Calculated properties

At the DFT (PBEsol) level, Sn3Ge5 (P3m1) (+1% biaxial strain in the (0001) plane) shows a calculated band-gap energy of 0.0 eV.

At the DFT-LDA level, Ta3Hf4 (Imm2, #44) (under 6 GPa) shows a mean atomic volume of 18 Å^3/atom.

When unstrained CsCl (Pm-3m) is measured, the electronic permittivity is 2.67 (low temperature). When unstrained CsCl (rock-salt, Fm-3m) is measured, the refractive index is 1.543 (at 486 nm, high-temperature phase). At the DFT (PBEsol) level, β-cesium chloride (+1% equibiaxial strain in (001)) shows a minimum optical phonon frequency ω_min at the Γ point (imaginary modes negative) of 89.63 1/cm, a direction-averaged optical dielectric constant of 2.476, a long-wavelength index of refraction (isotropic average) of 1.573 and a Δn (ne − no) of 0.006.

At the DFT (PBE) level, SiSn (Pmma) (-1.5% biaxial strain in the (001) plane) shows a d_max from Sn to its first coordination shell of 2.789 Å and a strain along the (001) plane normal of 1.257 %.

Measurements on In (A6 (tetragonal), I4/mmm) find a Poisson's ratio of 0.455. At the DFT (PBE) level, fcc indium shows a c44 of 8.02 GPa and a Voigt-Reuss-Hill Poisson ratio ν_VRH of 0.458.

In the lab, unstrained V2O5 (Pmmn) shows a volume of 12.65 Å³/atom (diffraction). According to DFT (PBEsol), alpha-vanadium pentoxide (Pmmn, #59) (-2.4% equibiaxial strain in (001)) has a mean atomic volume of 13 Å^3/atom.

At the PET-MAD-S 1.6 (machine-learned potential) level, D023 HfAl3 (I4/mmm) (+1.5% biaxial strain in the (100) plane) shows an E_strain of 4.666 meV atom⁻¹ and a ⟨σ∥⟩ (tension positive) of 2.982 GPa.

According to SevenNet-l3i5 (machine-learned potential), Al2GaInO6 (R3, #146) (+2.4% uniaxial strain parallel to [0001]) has a mean atomic volume of 10 Å^3/atom.

At the DFT (PBE) level, Sn4S5SeTe2 (Cm, #8) (+4.5% equibiaxial strain in (010)) shows an E_strain of 13.15 meV atom⁻¹ and a ⟨σ∥⟩ (tension positive) of 1.384 GPa.

At the DFT (PBEsol) level, wurtzite AlN (P63mc) (-1.5% biaxial strain in the (0001) plane) shows an E_strain of 7.356 meV atom⁻¹ and a ⟨σ∥⟩ (tension positive) of -7.159 GPa.

At the PBE+D3(BJ) level, ordered InTe0.5Se0.5 (Cm, #8) (-1.6% uniaxial strain parallel to [100]) shows an E_strain of 1.246 meV atom⁻¹ and a uniaxial stress (+ tensile, − compressive) of -0.752 GPa.

At the PBE+U level, NiNa6O4 (Cmc2_1, #36) shows a formation energy from the elements of -1.4 eV atom⁻¹.

At the DFT (PBEsol) level, a sheet of LaYTe6 (+3% biaxial strain in its plane) (remark: doubtful) shows a density of states N(E) averaged over approximately EF ± 0.2 eV of 0.318 states/eV per atom.

According to optB88-vdW, VSnSe2S2 (P3m1) (-1.5% uniaxial strain along [1-100]) has a net spin moment of 0.2 μ_B/atom.

At the DFT (r2SCAN) level, ordered Sc0.5Al0.5N (R-3m, #166) (ordered R-3m structure with 25% unlike-atom pairs) shows a calculated band-gap energy of 0.9 eV.

At the DFT-LDA level, TaLi2PO6 (R-3, #148) shows a conduction-band effective mass of 1.20 m0.

As measured, In0.5Ga0.5As (alloy, F-43m) has a band gap of 0.72 eV (polycrystal, 300 K, direct, n = 5e16 to 2.5e18 cm-3, photoconductivity). At the LAK level, CuAu-type In0.5Ga0.5As shows a calculated lowest direct band-gap energy E_dir of 0.429 eV.

At the DFT (PBE) level, silicon-XII (+1% equibiaxial strain in (0001)) shows a strain along the (0001) plane normal of -0.535 %.

According to DFT (PBEsol), Pb3La (Pm-3m, #221) (keeping the LaIn3 lattice) has a density of states N(E) averaged over approximately EF ± 0.2 eV of 0.622 states/eV per atom, a Hill-averaged shear modulus GH of 37.77 GPa, a Hill Young's modulus EH of 99.39 GPa, a c11 of 121.5 GPa, a c12 of 74.05 GPa and a c44 of 51.60 GPa.

According to DFT (PBE), RbTeSeO6 (Imma, #74) has a formation energy from the elements of -0.9 eV atom⁻¹.

According to DFT (PBEsol), GaMn3Li2O8 (R-3m, #166) (strained +1.5% in shear between [11-20] and [0001]) has a density of states N(E) averaged over approximately EF ± 0.4 eV of 0.247 states/eV per atom, a spin polarisation of the electronic states near the Fermi level of -95.46 %, a largest atomic spin magnetic moment of 2.511 μB, an E_strain of 0.432 meV atom⁻¹ and a shearing stress of 0.896 GPa.

When GaP (wurtzite, P63mc) is measured, the band gap is 2.13 eV (nanostructure, 4 K). According to HSE06@PBE, 2H-gallium phosphide (+2% equibiaxial strain in (0001)) has a calculated lowest direct band-gap energy E_dir of 1.667 eV.

According to DFT (PBEsol), Ta3SbO10 (P4mm) has a conduction-band effective mass of 0.90 m0.

At the SCAN level, CdSiN2 (R3m, #160) shows a calculated band-gap energy of 0.0 eV.

According to PET-OMat-S (machine-learned potential), AlIn7As3Sb5 (P3m1, #156) (remark: without LO-TO splitting) has a highest Γ-point phonon frequency of 319 1/cm.

According to SevenNet-0 (machine-learned potential), Zn3SeTe2 (P3m1, #156) (remark: without LO-TO splitting) has a highest Γ-point phonon frequency of 197 1/cm.

According to MS2, A15 vanadium-gallium has a formation energy from the elements of -0.2 eV atom⁻¹.

According to DFT (r2SCAN), 2H-gallium arsenide (+2.4% biaxial (0001) strain at constant perpendicular cell length) has an E_strain of 14.31 meV atom⁻¹ and a ⟨σ∥⟩ (tension positive) of 3.967 GPa.

At the WC level, a sheet of PbSnNF (-1.2% biaxial strain in its plane) (remark: doubtful: it relaxed to a cell whose proportions differ from the given one's by over 8%) shows a calculated band-gap energy of 0.0 eV.

As measured, CrN (Fm-3m) has a C11 of 540 GPa (film, X-ray diffraction strain analysis of a polycrystalline coating) and a Poisson's ratio of 0.22 (film). According to DFT (PBEsol), rock-salt chromium nitride (remark: not the ground state) has a c11 of 410.7 GPa, a c12 of 107.7 GPa, a c44 of 63.26 GPa, a Voigt-Reuss-Hill Poisson ratio ν_VRH of 0.311, a longitudinal wave velocity of the polycrystalline aggregate of 7.161 km/s and an isotropic aggregate VS of 3.754 km/s.

According to PBE+D2, zinc oxide (P6_3/mmc, #194) (remark: doubtful: it includes the strain energy of another functional's geometry) has a total energy per atom referenced to the wurtzite (B4) structure of 290.8 meV atom⁻¹.

According to GFN1-xTB (tight binding), Ga7N2P5 (R3m) has a c44 of 33.27 GPa.